Computed values

According to DFT-PBE, GeSc$_2$Te$_4$ (Cccm) has a formation energy of -0.80 eV/atom.

At the PET-OMAD-S+D3(BJ) (machine-learned potential) level, In$_2$GaN$_3$ (Imm2) shows a lowest optical phonon at the zone centre (negative if imaginary) of 100.0 cm⁻¹.

According to DFT-PBEsol, CdO (Fm$\bar{3}$m) (remark: without LO-TO splitting) has a highest zone-center phonon of 256 cm-1. As measured, it has a highest zone-centre phonon of 262 cm⁻¹ (rocksalt, infrared measurements).

According to DFT-PBE, TaVO$_5$ (Pm) (under 1.5 GPa pressure) has a longest distance from Ta to its first shell of neighbours of 2.136 Å and a change in volume of -1.937 %.

At the HSE06@PBE level, BaPSe3 (P21/c) (-0.8% uniaxial strain along [001]) shows a calculated band gap of 3.05 eV.

According to DFT-PBE, In3Al2BN6 (P3m1) has an electron effective mass of 0.12 m_e.

At the EAM (force field) level, Fe$_2$PtPdNi$_4$ (Pmmm) (+1% (001) biaxial strain) shows a volume of 12.0 Å³/atom.

At the DFT-PBE level, ScSr$_2$VO$_6$ (P4/mmm) shows a formation energy of -2.89 eV/atom.

According to DFT-PBE, ordered Ta$_{0.2}$Nb$_{0.8}$C (R$\bar{3}$m) (+4.5% (0001) biaxial strain) (remark: doubtful: the k-mesh, or the interpolation on it, may be too coarse) has a density of states within about 0.2 eV of the Fermi level of 0.415 states/eV per atom.

According to PBE0, ordered BaZr$_{0.5}$Ti$_{0.5}$O$_3$ (P4/mmm) (-1.5% (110) biaxial strain) has a calculated smallest direct gap of 4.524 eV.

At the PBE0@PBE level, LaYNb2O8 (C2) (+6.75% shear strain between [100] and [010]) shows a calculated smallest direct gap of 6.506 eV.

According to B3LYP, ZrHf3O8 (Cmmm) (on the lattice of ZrTi3O8) has a calculated band gap of 6.13 eV.

According to DFT-r2SCAN, monoclinic NaOH (-1% (001) biaxial strain) (remark: without LO-TO splitting) has a highest zone-center phonon of 3807 cm-1.

At the PBE+D3(BJ) level, ZrSnP$_2$I$_2$ (Pm) shows a volume of 27.5 Å³/atom.

According to DFT-PBE, LaMnCo (Imma) has a formation energy of 0.05 eV/atom.

At the PW91 level, L12 Pd$_3$Fe (remark: doubtful) shows a mean Fermi velocity of 2.825 10⁵ m/s.